With LDA, we obtain for hafnium trisulphide in P2_1/m a CBM effective mass of 0.63 m₀.
Calculations on a P-on-Si substitution in ordered Si0.5Ge0.5 in Pmma (1/16 substitution) with PBEsol yield a computed widest DOS gap near the Fermi level EF of 0.280 eV and a computed energy gap between occupied and unoccupied states of 0.000 eV. In experiments on Si0.5Ge0.5 (alloy, amorphous), the optical gap is 1.45 eV (film, hydrogenated a-Si,Ge:H, about 50 at.% Ge, glow discharge, Tauc plot).
Calculations on LiI in Fm-3m with rSCAN yield a computed bandgap of 4.96 eV. Experimentally, LiI (Fm-3m) has a band gap of 6.0 eV.
Calculations on the Mg2ZnSi2 (001) surface in P2/c (16.7 Å slab) with PBEsol yield a DOS near EF (about ±0.2 eV) of 0.231 states/eV per atom.
With PBE+D3(BJ), we obtain for a neutral Cu vacancy in CuC2N2S2 in P-1 (28-atom cell, μi = μi(pure element)) a formation enthalpy of 2.11 eV.
With SevenNet-0 (machine-learned potential), we obtain for ordered Hf0.6Zr0.4N in C2/m a formation energy of -1.76 eV atom⁻¹.
With MACE-MPA-0 (machine-learned potential), we obtain for a neutral Al vacancy in ordered AlP0.5As0.5 in P-4m2 (32-atom cell, μi = μi(pure element)) a formation enthalpy of 3.55 eV.
Calculations on the ordered Sn0.5Ge0.25Si0.25 (110) surface in C2/m (12.2 Å layer with hydrogen surface passivation) with PBE yield an E_vac − E_VBM of 4.76 eV.
Calculations on the hcp metallic silver (11-20) surface in P6_3/mmc (8.8 Å slab) with PBE yield an E_surf of 0.82 J/m^2. Measurements on Ag (Fm-3m) find a mean surface energy of 1.14 J/m² (crystal-vapor).
With r2SCAN, we obtain for the ordered Ta0.25Nb0.75N (100) surface in Imm2 (5.9 Å slab) (remark: doubtful: it includes the strain energy of another functional's geometry) an E_surf of 2.81 J/m^2.
Calculations on the ordered Hf0.5Zr0.5 (11-20) surface in P-6m2 (8.0 Å slab) with PBE yield an E_surf of 1.75 J/m^2.
Calculations on a neutral vanadium vacancy in vanadium disilicide in P3_112 (27-atom host supercell, Si-rich regime) with PBEsol (remark: doubtful: it includes the strain energy of another functional's geometry) yield a formation enthalpy of 1.57 eV.
Calculations on the rock salt hafnium(IV) carbide (001) surface (9.2 Å slab) with PBE yield a work function φ of 3.97 eV. As measured, HfC (Fm-3m) has a work function of 4.63 eV.
Calculations on ordered Si0.25Ge0.75 in Cmcm with PBE yield a computed bandgap of 0.22 eV.
With PBE, we obtain for Bi substituting for Mo (site 4 of 4) in WMo7N8 in P-6m2 (4.76% Bi) a DOS near EF (about ±0.4 eV) of 0.410 states/eV per atom.
With PBEsol, we obtain for TiO2 in Pnma a unit cell dimension a of 5.909 angstrom, a unit-cell edge length b of 3.717 angstrom, a cell length c of 9.037 angstrom, a ρ of 2.673 g/cm^3, a mean nearest-neighbour (NN) spacing of 1.825 angstrom and a minimum interatomic distance of 1.770 angstrom. Experimentally, TiO2 (rutile, P42/mnm) has a density of 4.24 g/cm³ (specific gravity of mineral).
Calculations on ordered GaP0.5Sb0.5 in I-42d with PBEsol yield an atomic volume of 23.9 A^3/atom.
With rev-vdW-DF2, we obtain for a P-on-Se substitution in 1T-tantalum(IV) selenide (5.56% P-doped, under -2.25% (0001) epitaxial strain) (remark: doubtful: the cells may differ in a second way, such as a distortion that only some of them made, so their differences needn't come from the stated change) a DOS near EF (about ±0.4 eV) of 0.380 states/eV per atom.
With PBEsol, we obtain for antifluorite sodium monoxide a unit cell dimension a of 5.529 angstrom, a ρ of 2.435 g/cm^3, a mean nearest-neighbour (NN) spacing of 2.394 angstrom and a mean Na–neighbor distance (4 nearest neighbors) of 2.394 angstrom. Measurements on Na2O (Fm-3m) find a = 5.55 Å (295 K) and a density of 2.39 g/cm³ (fluorite, X-ray).
Calculations on ordered Al0.25Ga0.75N in P-43m with r2SCAN yield a bulk modulus K of 201 GPa.
Calculations on Sc3InGa2N6 in C2/m with PBE yield a bulk modulus K of 184 GPa.
With PBEsol, we obtain for Ti substituting for Zr (site 2 of 2) in Zr3Ta2C5 in C2/m (1 in 9) (remark: doubtful: it includes the strain energy of another functional's geometry) a ΔE_sub of 0.36 eV.
Calculations on RhCo in P-6m2 with PBEsol yield a net spin moment of 1.17 μ_B/atom.
Calculations on the elemental silicon-I (111) surface (12.6 Å layer with hydrogen surface passivation) with PBE yield an E_vac − E_VBM of 4.78 eV.